Simulation summary

Compound & Space group & Case & measured & Theory & Calculated minimum direct energy gap [eV] \\
\hline
cubic perovskite yttrium orthoaluminate & - & - & - & GGA-PBE & 3.449 \\
GeSi5C6 & P3m1 & - & - & PBE0 & 4.856 \\
ordered YIn$_{1.5}$Al$_{0.5}$N$_{3}$ & #8 & - & - & r²SCAN & 1.018 \\
ordered W$_{0.5}$Mo$_{0.5}$O$_{3}$ & #25 & biaxial ε$_{∥}$ = +2%, (010) plane & - & HSE06@PBE & 2.330 \\
Na2S & P63/mmc & at 8 GPa & - & GW (G0W0@PBE) & 3.980 \\
antiperovskite NSbSr$_{3}$ & #221 & - & band gap = 1.15 eV (powder, diffuse reflectance) & PBE0 & 1.699 \\
GeOs & #198 & biaxial ε$_{∥}$ = -0.8%, (111) plane & - & HSE06@PBE & 0.829 \\
ordered Ge$_{1.5}$Si$_{1.5}$N$_{4}$ & #174 & +3% [0001] uniaxial strain & - & PBE0@PBE & 5.323 \\